MACE-MPA-0 (machine-learned potential) run on Cd2Mg2S3Se in P3m1, no. 156 (remark: without LO-TO splitting) finished: top zone-centre optical mode = 342 cm^-1
GGA-PBEsol run on KBe2BO3F2 in R32, at 10 GPa (remark: without LO-TO splitting) finished: top zone-centre optical mode = 1304 cm^-1
PET-OMAD-S (machine-learned potential) run on HgIn in R-3m, +1.2% biaxial strain in the (0001) plane (remark: without LO-TO splitting) finished: top zone-centre optical mode = 130 cm^-1
PET-OMAD-S (machine-learned potential) run on In4Ga2N3As3 in Cm, no. 8 (remark: without LO-TO splitting) finished: top zone-centre optical mode = 512 cm^-1
GGA-PBE run on Ca3PSb in Pmm2, no. 25, -2.25% (010) biaxial strain (remark: without LO-TO splitting) finished: top zone-centre optical mode = 268 cm^-1
PET-OMat-S (machine-learned potential) run on MoGe in P213, no. 198 (remark: without LO-TO splitting) finished: top zone-centre optical mode = 297 cm^-1
EAM (force field) run on PdFe in Pm-3m, no. 221, at the lattice parameters of CoFe (remark: without LO-TO splitting) finished: top zone-centre optical mode = 313 cm^-1
MACE-MPA-0 (machine-learned potential) run on IrCo3Si4 in R3, no. 146, -2% (0001) biaxial strain (remark: without LO-TO splitting) finished: top zone-centre optical mode = 428 cm^-1
revPBE run on zirconium ditelluride (ZrTe2), 2D slab (remark: without LO-TO splitting) finished: top zone-centre optical mode = 206 cm^-1
SevenNet-l3i5 (machine-learned potential) run on Bi2PbSnO6 in Pmm2, no. 25 (remark: without LO-TO splitting) finished: top zone-centre optical mode = 594 cm^-1
DFT-LDA run on Ge3N4 in P31c (remark: without LO-TO splitting) finished: top zone-centre optical mode = 897 cm^-1 [measured: Ge3N4 (Fd-3m): highest zone-centre phonon = 856 cm⁻¹ (powder, Raman spectroscopy)]
GGA-PBE run on Ga4Sb3Bi in P-4m2, no. 115 (remark: without LO-TO splitting) finished: top zone-centre optical mode = 207 cm^-1
GGA-PBEsol run on MgHgSe2 in R3m, no. 160 (remark: without LO-TO splitting) finished: top zone-centre optical mode = 270 cm^-1
PET-OMAD-S (machine-learned potential) run on W3MoO12 in I4mm, no. 107 (remark: without LO-TO splitting) finished: top zone-centre optical mode = 1027 cm^-1
r2SCAN meta-GGA run on zinc-blende boron nitride (remark: without LO-TO splitting) finished: top zone-centre optical mode = 1043 cm^-1 [measured: highest zone-centre phonon = 1056 cm⁻¹ (zinc blende (cubic), Raman scattering)]
GGA-PBEsol run on Co3S4 in Fd-3m, +0.75% biaxial strain in the (001) plane (remark: without LO-TO splitting) finished: top zone-centre optical mode = 434 cm^-1 [measured: Co3S4 (cubic thiospinel, Fd-3m): highest zone-centre phonon = 389 cm⁻¹ (film, Raman spectroscopy)]